{"formula": "Ag2SnAsSe2S2", "sg": "#1", "case": "superlattice, 2/2 stacking", "xc": "MS1", "remark": "doubtful: it includes the strain energy of another functional's geometry", "formation enthalpy [eV/atom]": -0.11}
{"formula": "MnCo2Sn", "sg": "#225", "measured": "volume = 13.57 Å³/atom (diffraction)", "xc": "SOGGA", "cell volume per atom [Å^3/atom]": 12.7}
{"formula": "Rh5Sn", "sg": "Cmmm", "xc": "PET-OMat-S (machine-learned potential)", "cell volume per atom [Å^3/atom]": 15.0}
{"formula": "Hg4SrAs2", "sg": "#166", "xc": "DFT (PBEsol)", "DOS within ~0.4 eV of E_F [states/eV per atom]": 0.331}
{"formula": "InAsSSe2", "sg": "#156", "xc": "RPA@r2SCAN", "formation enthalpy [eV/atom]": -0.38}
{"formula": "ZrNbGa", "sg": "#129", "xc": "DFT (r2SCAN)", "formation enthalpy [eV/atom]": -0.51}
{"formula": "In2AlPBi2", "sg": "#119", "xc": "DFT (PBEsol)", "formation enthalpy [eV/atom]": 0.02}
{"formula": "Ir4Co3Ni3", "sg": "#123", "case": "superlattice, 1/1 stacking", "xc": "DFT (PBEsol)", "remark": "doubtful", "DOS within ~0.4 eV of E_F [states/eV per atom]": 1.429, "spin polarization ratio near the Fermi energy [%]": -13.75, "largest local spin magnetic moment μ_spin [μB]": 1.490}
{"formula": "LiAu2", "sg": "Fd-3m", "xc": "DFT (r2SCAN)", "cell volume per atom [Å^3/atom]": 19.2}
{"formula": "B19 TiAu", "sg": "#51", "measured": "TiAu (Pm-3m): volume = 17.23 Å³/atom (diffraction)", "xc": "rMS-RPBEl", "remark": "doubtful", "cell volume per atom [Å^3/atom]": 16.8}
{"formula": "ordered Mg0.5Zn0.5SnSb2", "sg": "#82", "case": "superlattice, 3/3 stacking", "xc": "LDA+U", "calculated band gap E_g [eV]": 0.00}
{"formula": "Ta5V5Cu2", "sg": "#47", "case": "superlattice, 1/1 stacking", "xc": "hybrid DFT (HSE06)", "DOS within ~0.4 eV of E_F [states/eV per atom]": 0.922}